DFT results

With HSE06+D3(BJ), we obtain for C10H10Cl4N2Pt [C2/m] (at 3 GPa) a volume of 10.2 Å³ per atom. Experiment gives C10H10Cl4N2Pt (C2/m) at ambient pressure a volume of 11.74 Å³/atom (173 K, diffraction).
With MACE-MPA-0 (machine-learned potential), we obtain for CdPb4S5 [I4/mmm] an elastic constant C44 of 10.63 GPa, a Poisson's ratio (Hill average) of 0.282, a longitudinal speed of sound in a polycrystal of 3.108 km/s, a transverse speed of sound in a polycrystal of 1.712 km/s and an elastic Debye temperature of 191.1 K.
With DFT (PBEsol), we obtain for CuAg [P2_1/m] (+0.75% uniaxial strain along [001]) a computed band gap of 0.00 eV.
Calculations on MoV2O6 [P-31m] with DFT (LDA) yield a density of states within about 0.2 eV of the Fermi level of 0.663 states/eV per atom, a spin polarisation near the Fermi level of 5.58 % and a largest spin moment on one atom of 1.150 μB.
Calculations on a sheet of InSiTe3 (+1.5% biaxial strain in its plane) with DFT (LDA) yield an electron effective mass of 0.29 electron masses.
With PET-OMat-S (machine-learned potential), we obtain for NbC [Immm] (on the lattice of NbB) a shear modulus (Hill average) of 155.0 GPa, a Young's modulus (Hill average) of 388.5 GPa, a Poisson's ratio (Hill average) of 0.253, a longitudinal speed of sound in a polycrystal of 7.896 km/s, a transverse speed of sound in a polycrystal of 4.539 km/s and an elastic Debye temperature of 663.4 K. As measured, unstrained NbC (Fm-3m) has a Young's modulus of 580 GPa and a Poisson's ratio of 0.229. As measured, unstrained NbC (NaCl type, Fm-3m) has a Debye temperature of 637 K (298 K, diffraction, X-ray Debye-Waller factors). As measured, unstrained NbC (cubic, Fm-3m) has a shear modulus of 200 GPa (293 K).
Calculations on NbFeLaBaO6 [I-4] with MS2 yield a computed smallest direct gap of 1.267 eV.
Calculations on InCr2TaB4 [Pmmm] with PET-OMat-S (machine-learned potential) yield a bulk modulus of 174 GPa.
With hybrid DFT (HSE06), we obtain for Ag2SnSiTe4 [P1] (+4.5% uniaxial strain along [010]) a computed band gap of 0.60 eV.
Calculations on Li2PtF6 [Fm-3m] with hybrid DFT (HSE06) yield a computed band gap of 4.79 eV.
Calculations on AgPt2Mg6 [P-3m1] with DFT (LDA) (remark: doubtful: it includes the strain energy of another functional's geometry) yield a formation energy of -0.49 eV per atom.
With DFT (PBEsol), we obtain for SnHgSTe [I-4m2] (on the lattice of PbSnSTe) a reflectance at 589 nm of 60.58 %, a refractive index at 589 nm of 3.601, an extinction coefficient at 589 nm of 3.921, a refractive index at 193 nm of 1.345 and an extinction coefficient at 193 nm of 1.609.